Computed values

As measured, unstrained Ti3N4 (phase not stated) has an optical gap of 0.93 eV. Within HSE06, Ti3N4 in Pnma (on the lattice of Zr3N4) (remark: doubtful: a control may not isolate what it is meant to, or may not be quite as described) is found to have a theoretical band gap of 1.95 eV.
C2F6O in P21/m, monoclinic was studied in GW (G₀W₀@HSE06), where its theoretical band gap equals 10.35 eV.
Within HSE06, inverse trirutile WV2O6 (uniaxial strain ε = -0.75% along [100]) (remark: doubtful) is found to have a theoretical band gap of 1.41 eV.
GeSi5N8 in F-43m, cubic was studied in WC, where its theoretical band gap equals 3.38 eV.
Within r2SCAN+rVV10, Sn2S3Se in P3m1, trigonal (+1% (0001) biaxial strain) is found to have a theoretical band gap of 1.06 eV.
Al4CN2Se in I-42m was studied in B3LYP, where its theoretical band gap equals 1.99 eV.
FeO4 in I-42m was studied in HSE06+D3 (remark: doubtful: two programs disagree under rev-vdW-DF2), where its theoretical band gap equals 1.98 eV.
SnZnSe2 in P3m1, trigonal was studied in rev-vdW-DF2, where its theoretical band gap equals 0.24 eV.
Mg2Cd5S5Se2 in R3m, rhombohedral was studied in BEEF-vdW, where its theoretical band gap equals 0.15 eV.
SbSO in I4/mmm, tetragonal (at 6 GPa) was studied in HSE06, where its theoretical band gap equals 0.00 eV.
K2ThF6 in P-62m was studied in PBEsol+SOC, where its theoretical band gap equals 6.43 eV.
Ti10B5CSi4 in Pm (+1% uniaxial strain along [100]) was studied in HSE06, where its theoretical band gap equals 0.00 eV.
CB4Cl6O in R3m, rhombohedral (at 1.5 GPa) was studied in GW (G₀W₀@HSE06), where its theoretical band gap equals 7.09 eV.
Within LAK, CIN in Pmmn (at 1.5 GPa) is found to have a theoretical band gap of 4.10 eV.
HgHfO3 in R-3, rhombohedral (at 6 GPa) was studied in HSE06@PBE, where its theoretical band gap equals 3.18 eV.
Within DD-RSH-CAM, CaPb2Te3 in Immm, orthorhombic is found to have a theoretical band gap of 1.51 eV.
As measured, PdSe2 (layered pentagonal, Pbca) has a band gap of 0.49 eV (300 K, photoconductor spectral response). Within HSE06+D3(BJ), 1T-PdSe2 in P-3m1 (started as octahedral (1T)) is found to have a theoretical band gap of 0.00 eV.
Within r2SCAN+rVV10, CdSn2O2Cl2 in C2/m, monoclinic is found to have a theoretical band gap of 2.36 eV.
Within PBEsol, K2OsRuF12 in C2, monoclinic (remark: doubtful: a missing or small moment may come from starting with too little spin, or none) is found to have a theoretical band gap of 0.00 eV.
Within HSE06, FePd8Cu2 in C2/m, monoclinic is found to have a theoretical band gap of 0.00 eV.
Within HSE06, Hf4VMoN4 in Cm, monoclinic is found to have a theoretical band gap of 0.00 eV.
CuCoSe2 in P-4m2 (on the lattice of MnCoSe2) was studied in optB88-vdW, where its theoretical band gap equals 0.00 eV.
Ba2VInAl2S8 in P-42m, tetragonal was studied in B1WC, where its theoretical band gap equals 2.26 eV.
Within HSE06, Co3Fe2Pt in P3m1, trigonal is found to have a theoretical band gap of 0.00 eV.